- Hf2VN3 in P2/m, (001) in-plane biaxial strain of +2.4%: DFT-PBEsol total magnetic moment per atom 0.25 μB per atom
- Ga5P2AsSb2 in Cm, -3% uniaxial strain along [001]: DFT-PBEsol calculated Eg^dir 0.408 eV
- GaAl3P2As2 in Pm, (001) in-plane biaxial strain of +2%: DFT-PBE (remark: without LO-TO splitting) highest Γ-point phonon frequency 410 cm⁻¹
- Cu4Ga4S3Se5 in P3m1: PBE+D3(BJ) density of states N(E) averaged over approximately EF ± 0.4 eV 0.417 states/eV per atom
- HfC in P63mc: DFT-PBEsol calculated band-gap energy 0.51 eV
- In2AlAsSb2 in F222, (001) in-plane biaxial strain of -1.5%: PET-OMat-S (machine-learned potential) ΔE vs. the undeformed cell 3.606 meV/atom, mean in-plane stress σ∥ (positive = tensile) -1.588 GPa
- TiAs in F-43m: DFT (LDA) volume per atom 22.4 Å3/atom
- MoO2 in Pnnm, keeping the MnO2 lattice: rev-vdW-DF2 density of states N(E) averaged over approximately EF ± 0.2 eV 0.604 states/eV per atom
- ZnO in F-43m: DFT-PBE volume per atom 12.3 Å3/atom [experiment: ZnO (P63mc): volume = 11.90 Å³/atom (298 K, diffraction)]
- Hf2WTiO8 in Pm: DFT-PBEsol enthalpy of formation -3.02 eV atom⁻¹
- CuTaS3 in Pnma: DFT-PBEsol lattice parameter along the a axis 9.390 angstrom, b lattice parameter 3.474 angstrom, unit-cell edge length c 11.70 angstrom, mass per unit volume 5.931 g/cm3, mean nearest-neighbor separation 2.271 angstrom, shortest Ta–X distance (X in the first shell) 2.299 angstrom [experiment: a = 9.49, b = 3.53, c = 11.82 Å (diffraction, on the paper's own axes)]
- ZnCd2WN4 in Pc, (001) in-plane biaxial strain of +1.5%: DFT-PBE harmonic average of the effective mass of holes over crystal directions 1.294 m0
- BeGa2O4 in P21/m, (001) in-plane biaxial strain of +3.6%: DFT-r2SCAN calculated Eg^dir 3.273 eV
- MnCoNi6 in Pmm2, uniaxial [010] strain of -1%: DFT-PBEsol volume per atom 10.6 Å3/atom
- Ba4Zn2AsPBi2 in Cm, (001) in-plane biaxial strain of +1.5%: DFT-PBE lattice parameter along the a axis 15.84 angstrom, b lattice parameter 6.989 angstrom, unit-cell edge length c 7.103 angstrom, mass per unit volume 5.721 g/cm3, mean nearest-neighbor separation 2.944 angstrom, shortest Bi–X distance (X in the first shell) 2.925 angstrom
- VPd3 in Pm-3m: DFT-PBE (remark: not the ground state) vL (polycrystal) 5.291 km s⁻¹, aggregate shear-wave velocity VS 2.831 km s⁻¹, Debye characteristic temperature from elastic data 383.4 K [experiment: VPd3 (I4/mmm): longitudinal speed of sound = 5.137 km/s (polycrystal, ultrasonic), transverse speed of sound = 2.664 km/s (polycrystal, ultrasonic)]
- Ba3SnNb2O9 in P4/mmm: r2SCAN+rVV10 density of states N(E) averaged over approximately EF ± 0.4 eV 0.185 states/eV per atom
- AgCrSe2 in R3m, spins antiparallel between neighbouring (0001) planes: DFT-PBEsol mass per unit volume 6.524 g/cm3, mean nearest-neighbor separation 2.505 angstrom
- SnSi3C2Ge2 in Pmm2, +1.2% biaxial strain in the (100) plane: DFT-PBEsol lattice parameter along the a axis 3.747 angstrom, b lattice parameter 6.531 angstrom, unit-cell edge length c 5.410 angstrom, mass per unit volume 4.668 g/cm3, mean nearest-neighbor separation 2.086 angstrom, shortest C–X distance (X in the first shell) 1.916 angstrom
- Ti3Zn in Pm-3m: DFT (LDA) volume per atom 15.0 Å3/atom
- Mo4SSe7 in P3m1, (0001) in-plane biaxial strain of +1%: PET-OMat-S+D3(BJ) (machine-learned potential) ΔE vs. the undeformed cell 2.660 meV/atom, mean in-plane stress σ∥ (positive = tensile) 2.138 GPa
- HfZrO4 in P-4m2, uniaxial [110] strain of +2%: DFT-PBEsol volume per atom 11.1 Å3/atom
- crednerite CuMnO2: DFT-PBE (remark: not the ground state) total magnetic moment per atom 1.00 μB per atom
- TiMo2 in Fmmm, (010) in-plane biaxial strain of +0.5%: DFT-PBEsol volume per atom 15.5 Å3/atom
- Bi6S2Se3Te4 in Cm: PBE+D3 (remark: doubtful: the gap is so narrow that the bands may be inverted) harmonic average of the effective mass of holes over crystal directions 0.120 m0
- YZn in Pm-3m, keeping the LaZn lattice: DFT-PBE density of states N(E) averaged over approximately EF ± 0.2 eV 1.130 states/eV per atom, Hill shear modulus 24.98 GPa, VRH-averaged elastic modulus E 59.75 GPa, elastic stiffness coefficient c11 55.37 GPa, elastic stiffness coefficient c12 21.42 GPa, elastic stiffness coefficient c44 32.37 GPa [experiment: unstrained YZn (Pm-3m): C11 = 94 GPa, C12 = 46.5 GPa (single crystal, single-crystal measurement), C44 = 47.3 GPa (single crystal, single-crystal measurement)]
- W2Ta in I4/mmm: DFT-PBEsol enthalpy of formation -0.11 eV atom⁻¹
- WS2, 2D form, strained +2.4% along both in-plane axes: DFT-PBE ΔE vs. the undeformed cell 17.61 meV/atom, mean in-plane stress (σxx + σyy)/2 (negative in compression) 3.802 N/m
- AlBNAs in P-6m2: PBE+D3(BJ) (remark: without LO-TO splitting) highest Γ-point phonon frequency 952 cm⁻¹
- NbWCN in Pmm2, (010) in-plane biaxial strain of -1.5%: PET-OMat-S (machine-learned potential) ΔE vs. the undeformed cell 12.43 meV/atom, mean in-plane stress σ∥ (positive = tensile) -12.56 GPa
- Fe4SbP in P4mm: DFT-PBE mass per unit volume 7.711 g/cm3, mean nearest-neighbor separation 2.346 angstrom, lattice parameter along the a axis 3.679 angstrom, unit-cell edge length c 11.97 angstrom, average distance from the Sb site to its 9 nearest neighbors 2.608 angstrom
- YGaAl2N4 in P3m1, uniaxial [0001] strain of -1%: DFT-PBE lowest optical phonon frequency at Γ (imaginary shown as negative) 70.40 cm⁻¹, average ε∞ 5.934, mean long-wavelength refractive index 2.436, double refraction (ne − no) -0.097